Simulation summary

24R-SiC (R3m); GFN1-xTB (tight binding); calculated band gap: 2.11 eV; vs experiment: band gap = 2.73 eV (24-layer polytype, the lowest indirect exciton gap, at an unstated temperature)